Calculated properties

Q: What does r²SCAN give for AlSc$_{5}$YN$_{7}$ [#160] (-2% axial strain in the [1$\bar{1}$00] direction)?
A: The volume is 11.3 Å³ per atom.

Task: estimate the r²SCAN result for CuYOS [#129] (external pressure of 5 GPa).
Answer: ε(0) 16.8

Task: estimate the r²SCAN result for AlCrCl$_{6}$ [#148] (remark: without LO-TO splitting).
Answer: top zone-centre optical mode 338 cm⁻¹

Q: What does PET-OMAD-S (machine-learned potential) give for Ru$_{2}$Ti [#187] (remark: without LO-TO splitting)?
A: The top zone-centre optical mode is 258 cm⁻¹.

Q: What does PET-MAD-S 1.6 (machine-learned potential) give for ZrTe [#187]?
A: The volume is 24.4 Å³ per atom.
In experiments on it, the volume is 23.68 Å³/atom (diffraction).

Task: estimate the GGA-PBEsol result for Ga$_{4}$HgP$_{4}$Te [#160] (remark: without LO-TO splitting).
Answer: top zone-centre optical mode 360 cm⁻¹

Q: What does HSE06 give for AgCu$_{4}$ [#12]?
A: The calculated bandgap energy is 0.00 eV.

Task: estimate the SOGGA result for Pt$_{3}$CoSi$_{8}$ [#65].
Answer: density of states within about 0.4 eV of the Fermi energy 0.178 states/eV per atom

Q: What does GGA-PBEsol give for AlB2-type HfB2 [P6/mmm]?
A: The volume is 9.7 Å³ per atom.
Experimentally, HfB2 (P6/mmm) has a volume of 9.90 Å³/atom (diffraction).

Task: estimate the LDA result for tetragonal Mg4CsPAs2 [P4/mmm, no. 123] ((100) biaxial strain, ε = -1%).
Answer: volume 24.3 Å³ per atom

Task: estimate the HSE06 result for Pb$_{3}$Ge$_{2}$Sn [#156].
Answer: calculated bandgap energy 0.00 eV

Task: estimate the SevenNet-l3i5 (machine-learned potential) result for BiTiLaO$_{6}$ [#149].
Answer: lowest zone-center optical phonon frequency (negative if imaginary) 76.89 cm⁻¹